HSE06@PBE gives a nanosheet of Ge2SSe (P21/m) (3 monolayers) an ionization potential of 4.92 eV. Measurements on Ge2SSe (alloy, Pnma) find an ionisation energy of 5.6 eV (XPS).

rigid-ion Morse (force field) gives alpha-Al2O3 (R-3c) a K_0 of 275 GPa. When Al2O3 (R-3c) is measured, the bulk modulus is 253 GPa (trigonal).

DFT-PBE predicts that the (11-20) surface plane of GaAlN2 (P3m1) (t_film = 6.3 Å) (remark: doubtful: it includes the strain energy of another functional's geometry) has a surface energy per unit area of 2.00 J m⁻².

DFT-PBE gives the (11-20) surface plane of TaNbC (P3m1) (t_film = 4.7 Å) a surface energy per unit area of 3.17 J m⁻².

LAK gives HfZrO4 (P21) a calculated direct gap E_g,dir of 4.854 eV.

DFT (LDA) gives Ge2SbGaTe5 (P3m1) a density of states within about 0.4 eV of the Fermi energy of 0.372 states/eV per atom.

HSE06@PBE predicts that the (100) surface plane of monoclinic GaAlO3 (t_film = 5.9 Å) has a calculated energy band gap of 4.70 eV. Measurements on GaAlO3 (alloy, R-3c) find a band gap of 6.45 eV (film, XPS energy-loss onset).

DFT (LDA) predicts that B1 GdN has an a-axis lattice constant of 4.888 Å, a volumetric mass density of 9.743 g/cm³, a ⟨d_NN⟩ of 2.444 Å and a separation of the closest pair of atoms of 2.444 Å. Experiment gives it a = 4.999 Å and a density of 9.1 g/cm³ (cubic, 298 K).

PET-OMat-S (machine-learned potential) gives the (010) surface plane of NiCu2 (Immm) (t_film = 5.4 Å) a surface energy per unit area of 1.92 J m⁻².

PET-OMat-S (machine-learned potential) gives the (100) surface of TiTaN (Cmmm) (14.0 Å film) a surface energy per unit area of 2.24 J m⁻².

PBE+U predicts that a neutral oxygen-site vacancy (v(O)) (site 1 of 5) in NbVO5 (Cc) (supercell of 28 atoms) (remark: doubtful) has a net μ_spin per cell of 2 μB and a largest on-site spin moment of 1.057 μB.

PBE+D3(BJ) predicts that Sb2S3 (P-3m1) has an a-axis lattice constant of 3.878 Å, a unit-cell parameter c of 9.287 Å, a volumetric mass density of 4.663 g/cm³, a ⟨d_NN⟩ of 2.704 Å and an average layer-to-layer distance of 9.287 Å. In experiments on Sb2S3 (black, Pnma), the density is 4.64 g/cm³ (298 K).

vdW-DF-C09 gives the (10-10) surface of Ca2NH (P-3m1) (9.0 Å film) an electron affinity χ of 0.75 eV.

DFT-PBEsol predicts that SnSi2Ge3 (P3m1) has a density of states within about 0.4 eV of the Fermi energy of 0.059 states/eV per atom.

DFT-r2SCAN gives the (110) surface plane of SnSiO4 (C2221) (t_film = 15.4 Å) a calculated direct gap E_g,dir of 3.464 eV.

DFT-PBE gives CuAu-ordered InGaP2 (P-4m2) a volumetric mass density of 4.348 g/cm³, a ⟨d_NN⟩ of 2.449 Å, a mean separation ⟨d⟩ between indium and its 4 closest neighbors of 2.553 Å and a mean separation ⟨d⟩ between gallium and its 4 closest neighbors of 2.414 Å.